r²SCAN run on trigonal Zr6N6TeS2 in P-31m, trigonal finished: V/N = 15 Å3/atom
PBEsol run on NaO3 in Imm2 finished: V/N = 13 Å3/atom; vs experiment: volume 13.33 Å³/atom (diffraction)
r²SCAN run on tetragonal NbCo4Al5 intermetallic in P4/mmm, tetragonal finished: V/N = 12 Å3/atom
PBEsol run on tetragonal Mg2Mo4NiRh5 intermetallic in I4/mmm, tetragonal finished: V/N = 14 Å3/atom
LDA run on orthorhombic CaSr3Pd intermetallic in Fmm2, orthorhombic finished: V/N = 38 Å3/atom
rVV10 run on monoclinic Mo5Se8Te2 in Cm, monoclinic finished: V/N = 22 Å3/atom
PBEsol run on orthorhombic Y2Co2Ga intermetallic in Cmmm, orthorhombic finished: V/N = 18 Å3/atom
r²SCAN run on tetragonal Ti3Cu2Ga intermetallic in P4/mmm, tetragonal finished: V/N = 15 Å3/atom
rVV10 run on tetragonal FeCa2O3Br in P4/nmm, tetragonal (remark: not the ground state) finished: V/N = 16 Å3/atom
MACE-MPA-0 (machine-learned potential) run on orthorhombic cadmium magnesium oxide (CdMg2O3) in Cmc21, orthorhombic finished: V/N = 13 Å3/atom
MACE-MPA-0 (machine-learned potential) run on monoclinic InPS in P21/m, monoclinic finished: V/N = 21 Å3/atom
PBEsol run on orthorhombic Co2Ge3Sn in Aem2, orthorhombic finished: V/N = 15 Å3/atom
SevenNet-0 (machine-learned potential) run on Ca3Pt4Si2 in C2/m finished: V/N = 21 Å3/atom
r2SCAN+rVV10 run on rhombohedral lithium chromium selenide (LiCrSe2) in R-3m, rhombohedral finished: V/N = 18 Å3/atom
PBEsol run on rhombohedral BaMg2Ag2Ga2 intermetallic in R-3m, rhombohedral finished: V/N = 23 Å3/atom
r²SCAN run on In2Te3 in R-3c finished: V/N = 33 Å3/atom; vs experiment: In2Te3 (F-43m): volume 35.18 Å³/atom (diffraction)